DFT results

| crystal | symmetry | case | experimental value | method | remark | result |
|---|---|---|---|---|---|---|
| Fe5Co2Ni3 | P2/m | +1% uniaxial strain along [010] | - | DFT-PBEsol | - | volume 10.8 A^3/atom |
| GeSb2Se4 | - | sheet | - | DFT (LDA) | doubtful | WF 5.85 eV |
| GdGaO3 | R3c, No. 161 | - | - | SevenNet-l3i5 (machine-learned potential) | - | volume 11.8 A^3/atom |
| Fe2IrPd | P4/mmm, No. 123 | (001) biaxial strain, ε = -1.6% | - | DFT-PBE | - | max. atomic spin moment ms 2.810 μ_B; energy relative to the unstrained structure 5.851 meV/atom; avg. in-plane stress (+ = tension) -4.342 GPa |
| MgSn2O5 | Cmcm | +1% uniaxial strain along [010] | - | DFT-PBEsol | - | energy relative to the unstrained structure 0.782 meV/atom; tension-positive uniaxial stress 2.034 GPa |
| LaYSc2O6 | Cm, No. 8 | uniaxially strained by +2.25% along [100] | - | DFT-r2SCAN | - | energy relative to the unstrained structure 2.238 meV/atom; tension-positive uniaxial stress 2.599 GPa |
| Na6AsBi | P-6m2 | - | - | DFT-PBEsol | - | bulk elastic modulus 21 GPa |
| L12 Fe3Pt | Pm-3m | - | Fe0.75Pt0.25 (alloy, Fm-3m): saturation moment per atom = 2.2 μB (magnetization) | DFT-PBEsol | - | magnetic moment per atom 1.97 μB/atom |